Calculated properties

## orthorhombic AuHO2 in Pmn21, two-dimensional structure, layer count 2
LDA results
ionisation energy: 6.92 eV

## rhombohedral BiI3 in R-3, two-dimensional structure, layer count 2
r2SCAN+D3(BJ) results
ionisation energy: 6.69 eV
expt.: BiI3 (R-3): ionisation energy = 6 eV (film, ultraviolet photoelectron spectroscopy)

## orthorhombic CuAgS in Cmcm, (010) facet, 13.4 Å thick layer
vdW-DF-cx results
ionisation energy: 5.01 eV

## ScAl3N4 in Cm, (010) surface, 8.0 Å film
optB88-vdW results
ionisation energy: 5.00 eV

## monoclinic AlB3N2P2 in Cm, (010) facet, 7.6 Å thick layer
LDA results
ionisation energy: 5.09 eV

## SnCs2I6 double perovskite, (111) facet, 7.0 Å thick layer
PBE0@PBE results
ionisation energy: 6.86 eV
expt.: SnCs2I6 (Fm-3m): ionisation energy = 5.92 eV (approximate value, X-ray photoelectron spectroscopy)

## ZrO2 in P42/nmc, (100) surface, 5.4 Å film
HSEsol results
ionisation energy: 5.73 eV

## tetragonal SnSiO4 in P-421m, (100) facet, 8.9 Å thick layer
PBEsol results
ionisation energy: 7.64 eV

## tetragonal ZrOS in P4/nmm, (100) surface, 5.4 Å film
rSCAN results
ionisation energy: 5.97 eV

## rhombohedral Zn2STe in R3m, (11-20) facet, 4.0 Å thick layer
PBEsol results
ionisation energy: 5.73 eV

## tetragonal SnSi2 in I-4m2, (100) facet, 4.1 Å slab, dangling bonds saturated with H
HSE06@PBE results
ionisation energy: 5.23 eV

## AlGaPSb, (11-20)-cut slab, ≈8-Å-thick layer with the outermost Sb substituted by Bi, indices in the ordered crystal's lattice basis
PBE results
ionisation energy: 4.76 eV

## Ga3Al2P5 in R3m, (11-20) surface, 7.8 Å film
HSE06+D3(BJ) results
ionisation energy: 6.03 eV

## orthorhombic TiGeO4 in Cmmm, (100) facet, 9.6 Å thick layer
PBEsol results
ionisation energy: 7.50 eV

## monoclinic InS in C2/m, two-dimensional structure, layer count 2
r2SCAN+D4 results
ionisation energy: 6.02 eV

## monoclinic SnSrO2 in P21/m, (010) facet, 4.4 Å thick layer
PBEsol results
ionisation energy: 4.46 eV